Q: What does PET-OMat-S (machine-learned potential) give for PbZrBa$_2$O$_6$ (Fm$\bar{3}$m, cubic) (under biaxial strain of -1% in the (001) plane)?
A: The volume per atom is 15.5 Å³/atom.

Task: estimate the GFN1-xTB (tight binding) result for GeSi2 (I-4m2) (-1% uniaxial strain along [001]).
Answer: directional harmonic mean hole mass ⟨1/m$_h$*⟩⁻¹ 0.257 m_e, strain energy 0.562 meV/atom and σ (uniaxial, tension positive) -0.777 GPa

Q: What does EAM (force field) give for NiPt$_2$Fe (P3m1, trigonal) (remark: without LO-TO splitting)?
A: The highest Γ-point phonon frequency is 293 cm⁻¹.

Task: estimate the rev-vdW-DF2 result for Ti$_3$NbO$_8$ (C2/m, monoclinic) (remark: doubtful).
Answer: D(E) averaged from about 0.4 eV below to about 0.4 eV above E$_F$ 0.362 states/eV per atom

Q: What does RPBE give for manganese orthotellurate (Mn$_3$TeO$_6$) (R3, rhombohedral) (remark: doubtful: it includes the strain energy of another functional's geometry)?
A: The E$_{form}$ is -1.05 eV per atom.

Q: What does GFN1-xTB (tight binding) give for zinc-blende gallium(III) arsenide (under biaxial strain of -1% in the (110) plane)?
A: The volume per atom is 23.8 Å³/atom.
Experimentally, unstrained GaAs (F-43m) has a volume of 22.59 Å³/atom (diffraction).

Task: estimate the PET-OMAD-S+D3(BJ) (machine-learned potential) result for Ga$_3$InSe$_2$S$_2$ (P3m1, trigonal).
Answer: lowest zone-center optical phonon frequency (negative if imaginary) 23.18 cm⁻¹

Task: estimate the DFT (LDA) result for Ti$_3$Hf$_2$N$_5$ (Immm, orthorhombic).
Answer: D(E) averaged from about 0.2 eV below to about 0.2 eV above E$_F$ 0.361 states/eV per atom

Q: What does DFT-PBEsol give for magnetite (ferroferric oxide) (Fd$\bar{3}$m, cubic) (-1% [001] uniaxial strain)?
A: The D(E) averaged from about 0.4 eV below to about 0.4 eV above E$_F$ is 0.498 states/eV per atom, the spin polarization around the Fermi energy is -64.62 %, the maximum site-projected spin moment is 3.476 Bohr magnetons, the strain energy is 0.463 meV/atom and the σ (uniaxial, tension positive) is -1.337 GPa.
Experiment gives unstrained Fe3O4 (Fd-3m) an ordered moment of 3.82 μB (for Fe, A site, polarized neutron diffraction).

Task: estimate the DFT-r2SCAN result for CsLaMnO4 (P4/nmm).
Answer: magnetic moment per atom 0.43 μ_B/atom

Task: estimate the DFT-PBEsol result for PZO (PbZrO$_3$) (P4mm, tetragonal) (under biaxial strain of -2% in the (001) plane).
Answer: volume per atom 14.2 Å³/atom
In experiments on unstrained PbZrO3 (Pbam), the volume is 14.27 Å³/atom (100 K, diffraction).

Task: estimate the DFT-PBE result for SnAl$_2$Ga$_2$O$_8$ (C2/m, monoclinic) (uniaxial ε_[001] = +3%, ε$_⊥$ = 0).
Answer: mean NN distance 1.907 Å, shortest Sn–neighbor distance in the first coordination shell 2.083 Å and first-shell Sn bond distance (max.) 2.104 Å